Computed values

Q: What does DFT (PBEsol) give for Co₂NiSi₆ [#164]?
A: The volume is 13 Å³/atom.

Q: What does RPBE give for L10 CuNi [P4/mmm]?
A: The volume is 12 Å³/atom.

Q: What does DFT (PBEsol) give for Sn3Ge [P-4m2]?
A: The volume is 32 Å³/atom.

Task: estimate the PET-OMAD-S (machine-learned potential) result for Ge₂SiC [#156].
Answer: volume 16 Å³/atom

Q: What does PET-MAD-S 1.6 (machine-learned potential) give for Ga₃AsSb₂ [#156]?
A: The volume is 27 Å³/atom.

Task: estimate the DFT (PBE) result for Hf₂Ag [#139].
Answer: volume 21 Å³/atom

Q: What does DFT-LDA give for BaEuTi₂O₆ [#121]?
A: The volume is 12 Å³/atom.

Task: estimate the PET-OMat-S (machine-learned potential) result for Ni₂CuIn [#187].
Answer: volume 16 Å³/atom

When Li3PO4 (Pmn21) is measured, the volume is 9.72 Å³/atom (diffraction).
Q: What does MACE-MPA-0+D3(BJ) (machine-learned potential) give for β-Li₃PO₄ [#31]?
A: The volume is 10 Å³/atom.

Q: What does r2SCAN meta-GGA give for CrTaO₄ [#109]?
A: The volume is 11 Å³/atom.

Experiment gives KBr (Fm-3m) a volume of 35.69 Å³/atom (diffraction).
Task: estimate the DFT (PBEsol) result for B1 KBr.
Answer: volume 35 Å³/atom

Task: estimate the MACE-MPA-0 (machine-learned potential) result for ordered Cs₀.₅Rb₀.₅O [#44].
Answer: volume 26 Å³/atom